Measurements on HgTe (F-43m) find a density of 8.1 g/cm³. Calculations on rock-salt mercury telluride (initialized in the P3121 phase) with PBEsol (remark: doubtful: the cell's symmetry or starting geometry may have kept it from a lower structure) yield a unit-cell edge length a of 6.011 Å, a density of 10.04 g/cm3, a mean distance to the closest neighbouring atom of 3.005 Å and a minimum nearest-neighbour distance for Hg of 3.005 Å.
With PBE, we obtain for LaLuO3 (lanthanum lutetium oxide) in #156 (-0.8% (0001) biaxial strain) a unit-cell edge length a of 3.734 Å, a lattice constant c of 6.048 Å, a density of 8.228 g/cm3, a d_max from Lu to its first coordination shell of 2.185 Å and a relative change in the (0001) interplanar spacing of 0.871 %.
Calculations on a nanosheet of ordered Mo0.5W0.5S2 (+1.5% in-plane uniaxial strain perpendicular to the shortest lattice vector) with PBE yield a unit-cell edge length a of 3.175 Å, a lattice parameter b of 5.601 Å, a mean distance to the closest neighbouring atom of 2.416 Å, a vertical distance between the top and bottom atoms of 3.123 Å, a shortest S–neighbor distance in the first coordination shell of 2.415 Å and a d_max from S to its first coordination shell of 2.436 Å.
Calculations on Zr2CO in R-3m (at 7.5 GPa) with PBEsol yield a unit-cell edge length a of 3.225 Å, a lattice constant c of 15.90 Å, a density of 7.320 g/cm3, a mean distance to the closest neighbouring atom of 2.262 Å and an average of the 6 shortest interatomic distances from the C site of 2.238 Å.
With PBE, we obtain for ordered Sc0.5In0.5N in #166 (+0.5% (0001) biaxial strain) a unit-cell edge length a of 3.288 Å, a lattice constant c of 31.71 Å, a density of 6.301 g/cm3, a mean distance to the closest neighbouring atom of 2.299 Å, a shortest Sc–neighbor distance in the first coordination shell of 2.267 Å and a d_max from Sc to its first coordination shell of 2.298 Å.
Measurements on unstrained AlAsO4 (trigonal, P3121) find a density of 3.25 g/cm³ (298 K). With PBEsol, we obtain for AlAsO4 (aluminum arsenate) in #82 (-0.8% (001) biaxial strain) a unit-cell edge length a of 5.081 Å, a lattice constant c of 7.610 Å, a density of 2.804 g/cm3, a mean distance to the closest neighbouring atom of 1.706 Å, a shortest O–neighbor distance in the first coordination shell of 1.696 Å and a d_max from O to its first coordination shell of 1.756 Å.
Measurements on unstrained YNi2B2C (body-centered tetragonal, I4/mmm) find a = 3.53, c = 10.57 Å (single crystal, x-ray diffraction). Calculations on YNi2B2C (yttrium nickel borocarbide) in #139 (+1% (001) biaxial strain) with PBE yield a unit-cell edge length a of 3.580 Å, a lattice constant c of 10.30 Å, a density of 6.037 g/cm3, a mean distance to the closest neighbouring atom of 1.866 Å, a shortest Y–neighbor distance in the first coordination shell of 2.531 Å and a d_max from Y to its first coordination shell of 2.531 Å.
In experiments on Cu2SnS3 (Cc), a = 6.653, b = 11.537, c = 6.665 Å (single crystal, single-crystal X-ray diffraction, on the paper's own axes). In experiments on unstrained Cu2SnS3 (monoclinic, Cc), the density is 4.708 g/cm³ (X-ray density). Calculations on monoclinic dicopper tin trisulfide (+1.2% (001) biaxial strain) with r2SCAN yield a unit-cell edge length a of 6.721 Å, a lattice parameter b of 11.64 Å, a lattice constant c of 6.623 Å, a density of 4.669 g/cm3, a mean distance to the closest neighbouring atom of 2.325 Å and a shortest Cu–neighbor distance in the first coordination shell of 2.297 Å.
With rev-vdW-DF2, we obtain for PbZnSe2 in #156 a unit-cell edge length a of 4.029 Å, a lattice constant c of 14.97 Å, a density of 6.793 g/cm3 and a mean distance to the closest neighbouring atom of 2.633 Å.
With r2SCAN, we obtain for Zr2NbWC4 in #12 (-2.4% axial strain in the [100] direction) a unit-cell edge length a of 10.47 Å, a lattice parameter b of 3.234 Å, a lattice constant c of 5.583 Å, a density of 9.046 g/cm3, a mean distance to the closest neighbouring atom of 2.236 Å and a shortest Zr–neighbor distance in the first coordination shell of 2.304 Å.
With PBE+D3(BJ), we obtain for InVTe3 in P3m1 a unit-cell edge length a of 4.110 Å, a lattice constant c of 10.04 Å, a density of 6.202 g/cm3, a mean distance to the closest neighbouring atom of 2.768 Å, a shortest Te–neighbor distance in the first coordination shell of 2.750 Å and a d_max from Te to its first coordination shell of 2.796 Å.
With PBEsol, we obtain for Ga2AlAs3 in P-4m2 (P-4m2 order with 44% unlike pairs) a unit-cell edge length a of 4.026 Å, a lattice constant c of 17.04 Å, a density of 4.705 g/cm3 and a mean distance to the closest neighbouring atom of 2.461 Å.
Calculations on ordered MgSn0.5Si0.5N2 in #82 (under an applied pressure of 4 GPa) with PBEsol yield a unit-cell edge length a of 4.675 Å, a lattice constant c of 8.713 Å, a density of 4.384 g/cm3, a mean distance to the closest neighbouring atom of 1.871 Å, a shortest Sn–neighbor distance in the first coordination shell of 2.050 Å and a d_max from Sn to its first coordination shell of 2.050 Å.
Calculations on Fe2Pt3Ni3 in P4mm (-2% uniaxial strain along [001]) with PBEsol yield a unit-cell edge length a of 3.767 Å, a lattice constant c of 7.048 Å, a density of 14.50 g/cm3, a mean distance to the closest neighbouring atom of 2.505 Å, a shortest Fe–neighbor distance in the first coordination shell of 2.438 Å and a d_max from Fe to its first coordination shell of 2.736 Å.
Calculations on MnFePtNi9 in #99 with PBE yield a unit-cell edge length a of 3.593 Å, a lattice constant c of 10.77 Å, a density of 9.960 g/cm3, a mean distance to the closest neighbouring atom of 2.512 Å, a shortest Mn–neighbor distance in the first coordination shell of 2.527 Å and a d_max from Mn to its first coordination shell of 2.540 Å.
Calculations on ordered TiSi0.875Ge0.125 in #10 (+1.2% axial strain in the [100] direction) with PBE yield a unit-cell edge length a of 4.292 Å, a lattice parameter b of 7.301 Å, a lattice constant c of 7.619 Å, a density of 4.544 g/cm3, a mean distance to the closest neighbouring atom of 2.625 Å and a shortest Si–neighbor distance in the first coordination shell of 2.607 Å.
When Na2CO3 (P63/mmc) is measured, a = 5.22, c = 6.75 Å (α, Na2SO4(I) type, high-temperature hexagonal phase). When Na2CO3 (monoclinic, C2/m) is measured, the density is 2.533 g/cm³ (293 K). Calculations on Na2CO3 (sodium carbonate) in #194 with PBE yield a unit-cell edge length a of 5.273 Å, a lattice constant c of 6.344 Å, a density of 2.304 g/cm3, a mean distance to the closest neighbouring atom of 1.699 Å, a shortest C–neighbor distance in the first coordination shell of 1.297 Å and a d_max from C to its first coordination shell of 1.297 Å.
Calculations on NaTl2MnF6 in #139 with PBE+U yield a unit-cell edge length a of 5.999 Å and a lattice constant c of 8.957 Å.
With PBEsol, we obtain for SrHfBi2Sb4 in #123 (+3% (001) biaxial strain) a unit-cell edge length a of 5.332 Å, a lattice constant c of 7.810 Å, a density of 8.759 g/cm3, a mean distance to the closest neighbouring atom of 3.239 Å, a shortest Sr–neighbor distance in the first coordination shell of 3.454 Å and a d_max from Sr to its first coordination shell of 3.905 Å.
When Li2AuGe (F-43m) is measured, a = 6.17 Å (diffraction). Calculations on Li2AuGe in #216 with PBE yield a unit-cell edge length a of 6.254 Å, a density of 7.696 g/cm3 and a mean distance to the closest neighbouring atom of 2.708 Å.
Calculations on a sheet of BiSbTe3 with PBEsol yield a unit-cell edge length a of 4.283 Å, a lattice parameter b of 7.432 Å, a mean distance to the closest neighbouring atom of 3.018 Å and a vertical distance between the top and bottom atoms of 7.458 Å.
With PBEsol, we obtain for PtPdSi2 in P21/m a unit-cell edge length a of 5.543 Å, a lattice parameter b of 3.554 Å, a lattice constant c of 5.978 Å, a density of 10.09 g/cm3, a mean distance to the closest neighbouring atom of 2.424 Å and an interaxial angle β in the conventional cell of 90.12 °.
As measured, unstrained HfO2 (phase not stated) has a density of 10.2 g/cm³. Calculations on ferroelectric orthorhombic hafnium oxide (-2% axial strain in the [100] direction) with PBEsol yield a unit-cell edge length a of 5.101 Å, a lattice parameter b of 5.032 Å, a lattice constant c of 5.042 Å, a density of 10.80 g/cm3, a mean distance to the closest neighbouring atom of 2.055 Å and a shortest Hf–neighbor distance in the first coordination shell of 2.028 Å.
Calculations on Sn3Sb2Te6 in C2/m (+1.5% biaxial strain in the (010) plane) with PBEsol yield a unit-cell edge length a of 13.92 Å, a lattice parameter b of 6.157 Å, a lattice constant c of 8.757 Å, a density of 6.338 g/cm3, a mean distance to the closest neighbouring atom of 3.055 Å and a shortest Te–neighbor distance in the first coordination shell of 3.028 Å.
Calculations on LiAlVO4 in #74 with PBE+U yield a unit-cell edge length a of 5.785 Å, a lattice parameter b of 5.904 Å and a lattice constant c of 8.170 Å.
In experiments on Cr5B3 (I4/mcm), a = 5.46 Å (Cr5B3 type). Calculations on Cr5B3 in #140 with PBE yield a unit-cell edge length a of 5.434 Å, a lattice constant c of 9.940 Å, a density of 6.618 g/cm3, a mean distance to the closest neighbouring atom of 2.087 Å, a shortest Cr–neighbor distance in the first coordination shell of 2.159 Å and a d_max from Cr to its first coordination shell of 2.483 Å.
With PBE, we obtain for SbOH in Fddd (at 9 GPa) a unit-cell edge length a of 7.458 Å, a lattice parameter b of 7.642 Å, a lattice constant c of 10.92 Å, a density of 5.926 g/cm3, a mean distance to the closest neighbouring atom of 2.074 Å and an average of the 6 shortest interatomic distances from the Sb site of 2.177 Å.
With PBE, we obtain for ordered Sn0.5Ge0.5Sb2Te4 in #8 (+1% axial strain in the [001] direction) a unit-cell edge length a of 13.83 Å, a lattice parameter b of 6.151 Å, a lattice constant c of 12.57 Å, a density of 5.789 g/cm3, a mean distance to the closest neighbouring atom of 2.876 Å and a shortest Sn–neighbor distance in the first coordination shell of 2.910 Å.
With PBE, we obtain for a nanosheet of Sb2S3 (antimony trisulfide) a unit-cell edge length a of 3.867 Å, a lattice parameter b of 11.06 Å, a mean distance to the closest neighbouring atom of 2.519 Å and a vertical distance between the top and bottom atoms of 4.961 Å.
With PBE+U, we obtain for MgTi2CrO6 in #1 a unit-cell edge length a of 5.090 Å, a lattice parameter b of 5.137 Å and a lattice constant c of 5.503 Å.
Calculations on In8HfSiO16 in #2 (under an applied pressure of 6 GPa) with PBEsol yield a unit-cell edge length a of 6.377 Å, a lattice parameter b of 6.339 Å, a lattice constant c of 8.537 Å, a density of 6.995 g/cm3, a mean distance to the closest neighbouring atom of 1.984 Å and an average of the 2 shortest interatomic distances from the Hf site of 2.006 Å.
Experimentally, TlInSe2 (I4/mcm) has a = 8.084, c = 6.844 Å (TlSe type, 298 K, X-ray powder diffraction) and a density of 7.18 g/cm³ (tetragonal, single crystal, 293 K). With r2SCAN, we obtain for tetragonal thallium indium diselenide a unit-cell edge length a of 8.172 Å, a lattice constant c of 6.904 Å, a density of 6.873 g/cm3 and a mean distance to the closest neighbouring atom of 2.831 Å.